Simulation summary

We ran SevenNet-0 (machine-learned potential) on a neutral missing cobalt atom in CoFe (P6̄m2) (36-atom cell, Co-rich growth conditions) and found that its defect formation enthalpy ΔHf is 2.10 eV.

We ran SOGGA on the (100) surface of BaMnRhP₂ (I4̄m2) (film 7.8 angstroms in thickness) (remark: doubtful: it includes the strain energy of another functional's geometry) and found that its specific surface energy is 1.45 J/m².

When germanium on the aluminum site (site 4 of 4) in CaMg₃Al₈ (P3m1) (1 of 24 replaced) is calculated with HSE12, the electronic DOS in a window of about ±0.4 eV centered on the Fermi energy is 0.350 states/eV per atom.

When phosphorus on the nitrogen site (site 1 of 3) in a sheet of copper(II) tetracyanidoborate (1 of 8 replaced) is calculated with HSE06 hybrid DFT (remark: doubtful), the CBM depth below vacuum is 4.02 eV.

We ran PET-OMat-S (machine-learned potential) on LaPdCuSn2 (P21/m) and found that its formation energy per atom is -0.66 eV per atom.

We ran DFT (PBEsol) on the (112̄0) surface of BaRuPtO₆ (P312) (film 5.3 angstroms in thickness) and found that its specific surface energy is 0.74 J/m².

We ran DFT (PBEsol) on antimony on the tin site in magnesium hexafluorostannate (R3̄) (1 of 4 replaced) and found that its net magnetic moment of the simulation cell (spin only) is 1 μ_B.

When mercury on the silver site in chalcopyrite silver thioaluminate (I4̄2d) (1 of 8 replaced) is calculated with DFT (PBEsol), the substitutional energy is 1.26 eV.

When the (001) surface of Na₂ThAg₂Se₄ (C2/m) (film 20.8 angstroms in thickness) is calculated with HSE06 hybrid DFT, the specific surface energy is 0.17 J/m².

Experiment gives bulk WO2Cl2 (Cc) a band gap of 2.8 eV (UV-vis diffuse reflectance). When a sheet of tungstyl chloride (Cc) (2 ML) is calculated with MGGAC, the theoretical direct band gap is 2.740 eV.

When a neutral missing zirconium atom (17-fold site) in Zr₅Sn₃C (P6₃/mcm) (36-atom simulation cell, with respect to the elemental phases) is calculated with HSE06 hybrid DFT (remark: doubtful: it includes the strain energy of another functional's geometry), the defect formation enthalpy ΔHf is 4.42 eV.

We ran DFT (PBEsol) on the (110) surface of MgLa₂Y (P4mm) (film 5.2 angstroms in thickness) and found that its electronic DOS in a window of about ±0.2 eV centered on the Fermi energy is 1.599 states/eV per atom.

When WAl (Fd3̄m) is calculated with r2SCAN+rVV10, the theoretical energy gap is 0.00 eV.

We ran DFT (PBEsol) on Cr3Si-type V₃Ni and found that its electronic DOS in a window of about ±0.4 eV centered on the Fermi energy is 1.334 states/eV per atom.

When a neutral missing iridium atom in Y₃Ir₂Pd (Cmmm) (24-atom simulation cell, with respect to the elemental phases) is calculated with r2SCAN+SOC, the defect formation enthalpy ΔHf is 1.29 eV.

We ran r2SCAN+rVV10 on the (101) surface of Ta₄CoP (P4/mcc) (film 3.8 angstroms in thickness) (remark: doubtful: it includes the strain energy of another functional's geometry) and found that its specific surface energy is 2.84 J/m².

When nickel on the platinum site (next to 4 Mo and 8 Pt) in MoPt₃ (Pmmm) (with 16.7% nickel) is calculated with DFT (PBEsol), the electronic DOS in a window of about ±0.4 eV centered on the Fermi energy is 0.840 states/eV per atom.

When Ru₉Ir₇ (P3m1) is calculated with rev-vdW-DF2, the electronic DOS in a window of about ±0.4 eV centered on the Fermi energy is 0.937 states/eV per atom.

When HoRu₂Si₂ (I4/mmm) is calculated with DFT (PBEsol) (remark: doubtful), the electronic DOS in a window of about ±0.2 eV centered on the Fermi energy is 1.179 states/eV per atom and the spin polarization ratio near the Fermi energy is -55.02 %.

We ran HSE06 hybrid DFT on a neutral missing fluorine atom (next to 1 Al) in Na₂MgAlF₇ weberite (44-atom simulation cell, with respect to the elemental phases) (remark: doubtful: it includes the strain energy of another functional's geometry) and found that its defect formation enthalpy ΔHf is 6.88 eV.

We ran r2SCAN meta-GGA on SrPdAl₃ (I4mm) and found that its formation energy per atom is -0.56 eV per atom.

We ran AM05 on antimony on the sulfur site in ScInS₂ (P6₃/mmc) (1 of 16 replaced) (remark: doubtful: it includes the strain energy of another functional's geometry) and found that its substitutional energy is 2.93 eV.

We ran r2SCAN meta-GGA on the (110) surface of NbV₄W₅ (P4/mmm) (film 8.7 angstroms in thickness) and found that its mean NN distance is 2.604 Å, its film thickness (nucleus to nucleus) is 6.858 Å and its minimum distance between any two atoms is 2.569 Å.

When the (110) surface of NiAu₄Cu₅ (P4/mmm) (film 6.2 angstroms in thickness) is calculated with DFT (PBEsol), the electronic DOS in a window of about ±0.2 eV centered on the Fermi energy is 0.565 states/eV per atom.

We ran r2SCAN meta-GGA on cesium on the barium site in Ba₂LaRuO₆ (P1̄) (1 of 6 replaced) (remark: not the ground state) and found that its lattice constant a is 6.064 Å, its unit-cell edge length b is 6.072 Å, its unit cell dimension c is 6.067 Å, its doped-site bond distance d_avg, averaged over the 12 nearest neighbours is 3.151 Å and its lattice volume change on a per-atom basis is 0.659 %.

When a sheet of Sb6S3Se2Te4 (Cm) (1 layer) is calculated with DFT-LDA (remark: doubtful), the IP is 5.24 eV.

We ran DFT (PBEsol) on the (100) surface of CdSn₄Se₅ (I4/m) (film 14.0 angstroms in thickness) and found that its specific surface energy is 0.38 J/m².

We ran PBEsol+DMFT on SrFeRuO₆ (P312) and found that its maximum dynamically screened moment of a d shell in the paramagnetic state is 2.909 μ_B and its largest instantaneous d-shell moment m_inst is 3.152 μ_B.

When CsRbNa2Cu2P2 (Pm) is calculated with r2SCAN meta-GGA, the Debye temperature from elastic wave velocities is 192.8 K.

When the (100) surface of La₂Cu₂O₅ (Pbam) (film 8.1 angstroms in thickness) is calculated with SevenNet-l3i5 (machine-learned potential), the specific surface energy is 1.27 J/m².

When a neutral cadmium antisite on the tellurium site (next to 2 Cd and 2 Zn) in Cd₄ZnSeTe₄ (I4̄m2) (30-atom simulation cell) is calculated with r2SCANh, the theoretical largest eigenvalue gap in the neighborhood of the Fermi level is 0.814 eV and the theoretical highest occupied to lowest unoccupied eigenvalue gap is 0.814 eV.

We ran r2SCAN meta-GGA on the (101̄1) surface of Y₃Se₂ (R3̄c) (film 5.7 angstroms in thickness) and found that its mean NN distance is 2.788 Å, its film thickness (nucleus to nucleus) is 4.537 Å and its minimum distance between any two atoms is 2.745 Å.